Computed values

ordered Hf₀.₅Ti₀.₅S₂ [P3̄m1] | DFT-LDA | bulk modulus 44 GPa
CoPd [R-3m], +0.75% biaxial strain in the (10-10) plane | GGA-PBE | volume 13 Å³ per atom
ordered TiS₁.₅Se₀.₅ [P3m1], same cell size and shape as Zr₂S₃Se | PBE+D3(BJ) | mean distance to the nearest neighbour 2.497 Å | mean distance from the Ti site to its 6 nearest neighbours 2.511 Å
Cu6 S1 Te5 [Pmm2] | PBE+D3(BJ) | formation energy 0.0 eV per atom
CuAlO2 [Pna21], +2% biaxial strain in the (010) plane | GGA-PBEsol | lattice constant a 5.314 Å | lattice constant b 6.196 Å | lattice constant c 5.402 Å | density 4.576 g/cm³ | mean distance to the nearest neighbour 1.827 Å | shortest distance from Al to its first shell of neighbours 1.777 Å [experiment: unstrained CuAlO2 (rhombohedral, R-3m): density = 5.104 g/cm³ (X-ray)]
W3MoSe2Te6 [Pm] | PET-MAD-S 1.6 (machine-learned potential) (remark: doubtful: it includes the strain energy of another functional's geometry) | formation energy -0.3 eV per atom
Pd1 Pt1 Te2 [C2/m] | PBE+D3(BJ) | density of states within about 0.2 eV of the Fermi level 0.519 states/eV per atom
Mg4 Ni3 [C2/m] | MACE-MPA-0 (machine-learned potential) | shear modulus (Hill average) 24.53 GPa | Young's modulus (Hill average) 65.65 GPa
In1 Li1 O1 [Pmmm], under 15 GPa pressure | PW91 | calculated band gap 0.0 eV
Cd1 Pb1 S1 Te1 [R3m] | PET-OMat-S (machine-learned potential) | shear modulus (Hill average) 15.27 GPa | Young's modulus (Hill average) 41.37 GPa | elastic constant C11 72.95 GPa | elastic constant C12 39.85 GPa | elastic constant C13 35.67 GPa | elastic constant C33 60.21 GPa
Mo1 Ru1 [P6̄m2] | DFT-LDA | density of states within about 0.2 eV of the Fermi level 0.882 states/eV per atom | mean Fermi velocity 5.234 10⁵ m/s
ferroelectric LiNbO3 [R3c], -1.5% uniaxial strain along [11-20] | GGA-PBE | lattice constant c 14.06 Å | density 4.540 g/cm³ | mean distance to the nearest neighbour 1.914 Å | shortest distance from Li to its first shell of neighbours 2.049 Å | longest distance from Li to its first shell of neighbours 2.282 Å | mean transverse strain 0.374 % [experiment: unstrained LiNbO3 (R3c): a = 5.148, c = 13.848 Å (powder XRD), density = 4700 kg/m³ (single crystal, trigonal 3m)]
ordered Hg₀.₂₅Zn₀.₇₅S₀.₅Se₀.₅ [Cm] | r²SCAN | formation energy -0.7 eV per atom
Ca3 Se1 Si1 [Imma], (001) in-plane biaxial strain of -3%, no out-of-plane cell relaxation | MACE-MPA-0+D3(BJ) (machine-learned potential) | energy relative to the unstrained cell 11.93 meV/atom | mean in-plane stress, positive in tension -2.400 GPa
Mg1 S1 Se1 Sn1 [Pmm2] | PET-OMAD-S (machine-learned potential) | volume 23 Å³ per atom
ordered Hf₀.₇₅Ti₀.₂₅Se₂, two-dimensional crystal | GGA-PBEsol | lattice constant a 3.658 Å | lattice constant b 12.64 Å | mean distance to the nearest neighbour 2.608 Å | height between the outermost atoms 3.209 Å
rhodium(IV) oxide [I4₁/amd] | MACE-MPA-0 (machine-learned potential) | energy relative to the rutile structure 200.2 meV/atom
3R graphite (carbon), under biaxial strain of +1% in the (0001) plane | DFT-LDA | energy relative to the unstrained cell 5.290 meV/atom | mean in-plane stress, positive in tension 12.90 GPa
ordered Sc₀.₅Al₀.₅N [R3̄m], same cell size and shape as InAlN₂ | GGA-PBEsol | mean distance to the nearest neighbour 2.158 Å | mean distance from the Sc site to its 6 nearest neighbours 2.241 Å
ordered KSn₀.₅Ge₀.₅Cl₃ [Pm], under biaxial strain of +0.75% in the (100) plane | r²SCAN | volume 30 Å³ per atom
chromous fluoride [P2₁/c], under biaxial strain of +2.4% in the (100) plane | DFT-LDA | largest spin moment on one atom 3.722 μB | energy relative to the unstrained cell 3.316 meV/atom | mean in-plane stress, positive in tension 2.014 GPa [experiment: unstrained CrF2 (distorted rutile, P21/c): ordered moment = 4 μB (for Cr)]
Au1 Cu2 In2 Ni1 [P6̄m2] | PET-OMat-S (machine-learned potential) (remark: without LO-TO splitting) | highest zone-center phonon frequency 193 cm⁻¹
Cd1 Cl6 Cs2 Pb1 [P4/mmm], under biaxial strain of +1% in the (001) plane | GGA-PBEsol | strain normal to the (001) plane -0.402 %
zincblende aluminium arsenide, under 1 GPa pressure | DFT-LDA | mean electronic relative permittivity 9.488 [experiment: AlAs (sphalerite, F-43m) at ambient pressure: electronic permittivity = 8.16 (extrapolated to high frequency)]